Crystal & Space group & Case & Functional & Remark & Result & measured \\
\hline
ZrSnPtS$_4$Se$_2$ & Cm, no. 8 & - & SCAN & doubtful: it includes the strain energy of another functional's geometry & heat of formation -0.8 eV atom⁻¹ & - \\
AlB2-type TiB2 & P6/mmm & - & DFT-r2SCAN & - & phonon-limited in-plane resistivity ρ$_{ab}$ at room temperature 6.297 μΩ·cm; phonon resistivity ρ$_{ph}$ parallel to c at room temperature 7.951 μΩ·cm; λ 0.119; electron mean free path at room temperature 37.02 nm & resistivity = 7 μΩ cm, resistivity = 6.5 μΩ cm (single crystal, along c, 293 K) \\
BeAl$_2$Se$_4$ & I$\bar{4}$, no. 82 & - & DFT-PBEsol & - & elastic stiffness c44 40.49 GPa; ω$_{max}$(Γ) of the simulation cell 505.8 cm^-1; VRH Poisson's ratio 0.240; v$_L$ (polycrystal) 4.687 km s⁻¹; aggregate shear-wave velocity V$_S$ 2.741 km s⁻¹; Debye temperature from elastic constants 323.8 K & - \\
La$_2$Pd$_2$O$_5$ & P4$_2$/m, no. 84 & - & r2SCAN+D3(BJ)-ATM & - & one-third of the trace of the high-frequency dielectric tensor 6.580; direction-averaged n(0) 2.565 & - \\
Pb$_3$Sn$_2$SeTe$_4$ & R$\bar{3}$m, no. 166 & (11$\bar{2}$0)-plane biaxial strain: +0.8% & DFT-r2SCAN & - & volume 33 A^3/atom & - \\
α-WSnO$_4$ & - & (100)-plane biaxial strain: +0.75% & DFT-r2SCAN & - & volume 14 A^3/atom & unstrained WSnO4 (Pnna): volume = 13.65 Å³/atom (diffraction) \\
Cu2ZnSnS3Se & P1 & -1% uniaxial strain along [010] & DFT-r2SCAN & - & a-axis lattice constant 5.501 Å; b 5.430 Å; unit cell dimension c 6.719 Å; crystallographic density D$_x$ 4.913 g cm⁻³; average distance from each atom to its closest neighbor 2.333 Å; shortest Sn–neighbor distance in the first coordination shell 2.445 Å & - \\
MgAl2SeSTe2 & P1 & - & MACE-MPA-0 (machine-learned potential) & - & G$_{Hill}$ 17.28 GPa; Young's modulus (Voigt–Reuss–Hill average) 44.42 GPa; VRH Poisson's ratio 0.285; v$_L$ (polycrystal) 3.976 km s⁻¹; aggregate shear-wave velocity V$_S$ 2.180 km s⁻¹; Debye temperature from elastic constants 235.5 K & - \\
YAg$_2$In & Fm$\bar{3}$m, no. 225 & - & HISS & - & volume 21 A^3/atom & volume = 20.66 Å³/atom (diffraction) \\
TiNbRu$_6$ & P4/mmm, no. 123 & - & PET-MAD-S 1.6 (machine-learned potential) & - & elastic stiffness c44 122.2 GPa; VRH Poisson's ratio 0.366; v$_L$ (polycrystal) 5.466 km s⁻¹; aggregate shear-wave velocity V$_S$ 2.511 km s⁻¹; Debye temperature from elastic constants 347.1 K & - \\
rutile GeO2 & P42/mnm & -2% uniaxial strain along [110] & WC & - & computed lowest direct band-gap energy E$_{dir}$ 1.844 eV & unstrained GeO2 (rutile, P42/mnm): band gap = 4.68 eV (10 K, optical absorption) \\
AsSO$_3$F & P2$_1$/m, no. 11 & - & DFT-HSE06 & without LO-TO splitting & highest phonon wavenumber at q = 0 (without LO–TO splitting) 1063 cm^-1 & - \\
tellurium(VI) oxide & P6$_3$22, no. 182 & - & DFT-PBEsol & - & total energy with respect to the R$\bar{3}$c structure 69.50 meV atom⁻¹ & - \\
MgB$_2$Se$_2$S$_2$ & Cm, no. 8 & - & DFT-r2SCAN & - & crystallographic density D$_x$ 3.332 g cm⁻³; average distance from each atom to its closest neighbor 2.061 Å; a-axis lattice constant 9.988 Å; b 5.352 Å; unit cell dimension c 7.054 Å; angle β between the conventional lattice vectors a and c 134.9 ° & - \\
Ba$_2$Tl$_2$O$_5$ & Ima2, no. 46 & - & MACE-MPA-0 (machine-learned potential) & - & bulk modulus B 72 GPa & - \\
RbBe$_2$F$_5$ & C2, no. 5 & shear strain of +4.5% between the [001] and [010] directions & DFT-r2SCAN & - & E(ε) − E(0) 1.556 meV atom⁻¹; shearing stress 0.792 GPa & - \\
ZrNiGe$_2$ & P4/nmm, no. 129 & - & vdW-DF3-opt1 & - & density of states N(E) averaged over approximately E$_F$ ± 0.2 eV 0.637 states/eV per atom & - \\
ordered Sn$_{0.5}$Ge$_{0.5}$O$_2$ & Pmmm, no. 47 & - & HISS & - & computed energy gap 4.3 eV & - \\
TiTa$_2$W$_5$ & I4/mmm, no. 139 & - & DFT-PBEsol & without LO-TO splitting & highest phonon wavenumber at q = 0 (without LO–TO splitting) 289 cm^-1 & - \\
Sr$_2$CaSb$_2$ & Cmc2$_1$, no. 36 & - & PET-OMat-S (machine-learned potential) & without LO-TO splitting & highest phonon wavenumber at q = 0 (without LO–TO splitting) 211 cm^-1 & - \\
Rb2Na2ZrS3Se & P1 & - & DFT-HSE06 & - & computed energy gap 3.8 eV & - \\
BeZnPb2P2As2 & P1 & - & DFT-HSE06 & - & computed energy gap 0.5 eV & - \\
AuGeTaO$_5$ & C2/c, no. 15 & - & MACE-MPA-0 (machine-learned potential) & without LO-TO splitting & highest phonon wavenumber at q = 0 (without LO–TO splitting) 857 cm^-1 & - \\
ordered CaSe$_{0.8}$Te$_{0.2}$ & Immm, no. 71 & - & DFT-PBEsol & - & ε$_s$ 13 & - \\